Simulation summary

| Compound | Space group | System | experiment | Theory | Result |
|---|---|---|---|---|---|
| F2 Ni1 O2 | P-1 | with the lattice vectors of PdO₂F₂ | - | DFT-HSE06 | calculated minimum direct energy gap 2.319 eV; largest local magnetic moment (spin contribution) 1.596 μB |
| Al4 As4 Bi1 Ga1 | I-4m2 | - | - | GW (G0W0@HSE06) | calculated minimum direct energy gap 1.531 eV |
| Cs2SeI4 | I4/mmm | - | - | DD-RSH-CAM | calculated minimum direct energy gap 3.653 eV |
| Ag1 Bi1 F4 | P4/mmm | - | - | TPSSh | calculated minimum direct energy gap 3.162 eV |
| Ga1 In3 P4 | P3m1 | - | In0.75Ga0.25P (P63mc): band gap 1.6 eV (nanostructure, 10 K, photoluminescence assigned to band-to-band emission) | r²SCAN+D4+SOC | calculated minimum direct energy gap 0.889 eV |
| Mg2 P3 Sb1 Si2 | C2 | - | - | QSGW | calculated minimum direct energy gap 1.821 eV |
| Au2 F8 Li1 Na1 | C2/m | - | - | DFT-HSE06 | calculated minimum direct energy gap 4.536 eV |
| Ge1 S1 Sn1 Te1 | R3m | - | - | DFT-PBEsol | calculated minimum direct energy gap 0.184 eV |